Simulation summary

LuPrSe3 in Cmcm / PBE0 / lattice parameter along the a axis: 4.039 Å / length of lattice vector b: 13.128 Å / c: 9.954 Å; vs lab value: a = 4.005, b = 12.996, c = 9.865 Å (193 K, diffraction, on the paper's own axes)
cubic elpasolite MnKCs2F6 / BEEF-vdW / lattice parameter along the a axis: 9.339 Å; vs lab value: a = 9.067 Å (single crystal, single-crystal X-ray diffraction)
3R-GaAgO2 / revPBE / lattice parameter along the a axis: 3.060 Å / c: 18.917 Å; vs lab value: a = 2.991, c = 18.555 Å (3-layer polytype, powder XRD)
Na3VB6O13 in P212121 / HSE06 (remark: it relaxed far from the starting structure) / lattice parameter along the a axis: 7.704 Å / length of lattice vector b: 10.235 Å / c: 12.707 Å; vs lab value: a = 7.736, b = 10.188, c = 12.57 Å (273 K, diffraction, on the paper's own axes)
beta-pyrochlore Os2CsO6 / BLYP / lattice parameter along the a axis: 10.353 Å; vs lab value: a = 10.149 Å (β-pyrochlore)
NbSe3 in P21/m / PBE+D3 / lattice parameter along the a axis: 9.921 Å / length of lattice vector b: 3.458 Å / c: 15.354 Å / unit cell parameter beta: 107.93 °
Be3Al2Si6O18 in P6/mcc / B3LYP / lattice parameter along the a axis: 9.256 Å / c: 9.221 Å; vs lab value: a = 9.23, c = 9.19 Å (beryl)
B20 RuGe / BEEF-vdW / lattice parameter along the a axis: 4.903 Å; vs lab value: a = 4.846 Å (FeSi type, x-ray diffraction)
orthorhombic Ca2Ge / RPBE / lattice parameter along the a axis: 7.809 Å / length of lattice vector b: 4.913 Å / c: 9.206 Å; vs lab value: a = 7.734, b = 4.834, c = 9.069 Å (diffraction, on the paper's own axes)
ReCl3 in R-3m / rev-vdW-DF2 / lattice parameter along the a axis: 10.231 Å / c: 20.405 Å; vs lab value: a = 10.27, c = 20.37 Å
lacunar spinel Mo4GaS8 in F-43m / PBE0 / lattice parameter along the a axis: 9.739 Å; vs lab value: a = 9.73 Å (single crystal, X-ray diffraction)
kotoite-type Ni3B2O6 / PBE / lattice parameter along the a axis: 4.471 Å / length of lattice vector b: 5.473 Å / c: 8.356 Å; vs lab value: a = 4.459, b = 5.396, c = 8.297 Å (diffraction, on the paper's own axes)
SnBa2CsS4Cl in P21/c / r²SCAN+rVV10 / lattice parameter along the a axis: 9.986 Å / length of lattice vector b: 8.824 Å / c: 12.534 Å / unit cell parameter beta: 90.74 °
Mn2BaAs2 in I4/mmm / r²SCAN / lattice parameter along the a axis: 4.162 Å / c: 13.491 Å; vs lab value: a = 4.168, c = 13.468 Å (tetragonal ThCr2Si2-type, 300 K, neutron powder diffraction)
NbAu2 in P6/mmm / LDA / lattice parameter along the a axis: 4.589 Å / c: 2.708 Å; vs lab value: a = 4.61, c = 2.72 Å (diffraction)
wurtzite CuH / MS2 / lattice parameter along the a axis: 2.816 Å / c: 4.528 Å; vs lab value: a = 2.89, c = 4.61 Å (wurtzite, X-ray and neutron diffraction)
Sr3Ga3TaSi2O14 in P321 / PBE0 / lattice parameter along the a axis: 8.322 Å / c: 5.077 Å; vs lab value: a = 8.293, c = 5.078 Å (diffraction)
fluorite-type LuH2 in Fm-3m / optB88-vdW / lattice parameter along the a axis: 5.007 Å; vs lab value: a = 5.033 Å (cubic fluorite-type, powder)
SnGa2GeS6 in Fdd2 / BEEF-vdW / lattice parameter along the a axis: 7.348 Å / length of lattice vector b: 46.360 Å / c: 12.029 Å; vs lab value: a = 7.229, b = 45.366, c = 11.607 Å (298 K, diffraction, on the paper's own axes)
alpha-WCl6 / HSEsol / lattice parameter along the a axis: 6.320 Å / c: 17.214 Å; vs lab value: a = 6.1, c = 16.71 Å (α)
TiAg2Cs2S4 in P42/mcm / rev-vdW-DF2 / lattice parameter along the a axis: 6.004 Å / c: 13.623 Å; vs lab value: a = 6.024, c = 13.566 Å (153 K, X-ray diffraction)
L12 IrMn3 in Pm-3m / RPBE / lattice parameter along the a axis: 3.731 Å; vs lab value: a = 3.778 Å (L12 ordered cubic)
NiSO4·H2O in C2/c / optB86b-vdW / lattice parameter along the a axis: 6.759 Å / length of lattice vector b: 7.664 Å / c: 7.390 Å / unit cell parameter beta: 117.21 °; vs lab value: a = 6.829, b = 7.605, c = 7.463 Å (monoclinic kieserite type (alpha), single crystal, 293 K, C2/c setting, single-crystal XRD, on the paper's own axes)
BaSnS2 in P21/c / optB86b-vdW / lattice parameter along the a axis: 6.099 Å / length of lattice vector b: 12.125 Å / c: 6.246 Å / unit cell parameter beta: 96.89 °; vs lab value: a = 6.092, b = 12.162, c = 6.246 Å (monoclinic, P21/c setting, powder XRD, on the paper's own axes)
Ti6Na2O13 in C2/m / HSEsol / lattice parameter along the a axis: 14.991 Å / length of lattice vector b: 3.700 Å / c: 9.097 Å / unit cell parameter beta: 98.98 °
CuCa2O3 in Immm / r²SCAN+rVV10 / lattice parameter along the a axis: 3.228 Å / length of lattice vector b: 3.764 Å / c: 12.114 Å; vs lab value: a = 3.259, b = 3.779, c = 12.239 Å (diffraction, on the paper's own axes)
CuSO4·5H2O in P-1 / rev-vdW-DF2 / lattice parameter along the a axis: 5.983 Å / length of lattice vector b: 6.023 Å / c: 10.768 Å / unit cell angle ∠(b, c): 77.80 ° / unit cell parameter beta: 82.35 ° / unit-cell parameter γ: 73.21 °; vs lab value: a = 5.968, b = 6.096, c = 10.637 Å (single crystal, 100 K, single-crystal X-ray diffraction, on the paper's own axes)
delafossite GaCuO2 in R-3m / r²SCAN0 / lattice parameter along the a axis: 2.951 Å / c: 17.053 Å; vs lab value: a = 2.98, c = 17.1 Å (delafossite)
tetragonal AuCsCl3 perovskite / revPBE / lattice parameter along the a axis: 8.022 Å / c: 11.868 Å; vs lab value: a = 7.49, c = 10.87 Å (tetragonal perovskite superlattice)
γ-InSe / vdW-DF3-opt2 / lattice parameter along the a axis: 4.048 Å / c: 24.967 Å; vs lab value: a = 4, c = 24.946 Å (γ-3R, single crystal)
VCl3 in R-3 / LAK / lattice parameter along the a axis: 6.116 Å / c: 17.266 Å; vs lab value: a = 6.045 Å (FeCl3 type, X-ray powder diffraction)
RhGa3 in P42/mnm / rev-vdW-DF2 / lattice parameter along the a axis: 6.524 Å / c: 6.647 Å; vs lab value: a = 6.481, c = 6.527 Å (powder XRD)